TiTaP (Pmmn, No. 59)
functional: vdW-DF-cx
remark: doubtful: it includes the strain energy of another functional's geometry
formation energy from the elements: -0.8 eV atom⁻¹

ZnSnO3 (Pnma)
functional: LDA
remark: doubtful: it includes the strain energy of another functional's geometry
formation energy from the elements: -1.9 eV atom⁻¹

SbGa3N3As (P3m1, No. 156)
functional: M06-SX
calculated bandgap: 0.0 eV

Mg2CuAgAl2 (C2/m, No. 12)
functional: HSE06
volume: 17 A^3/atom

body-centered cubic elemental potassium, (001) plane strained biaxially by +1%
functional: r2SCAN
volume: 77 A^3/atom
lab value: unstrained K (Im-3m): volume 71.77 Å³/atom (66 K, diffraction)

Ba2Cd2P2O (I4/mmm)
functional: MACE-MPA-0 (machine-learned potential)
GH: 22.32 GPa
Young's modulus E in the Hill approximation: 59.51 GPa
c11: 92.83 GPa
c12: 62.72 GPa
c13: 30.20 GPa
c33: 104.7 GPa

BaO (P63/m)
functional: r2SCAN
volume: 32 A^3/atom

Re2S2TeSe (Imm2, No. 44)
functional: HSE06
volume: 20 A^3/atom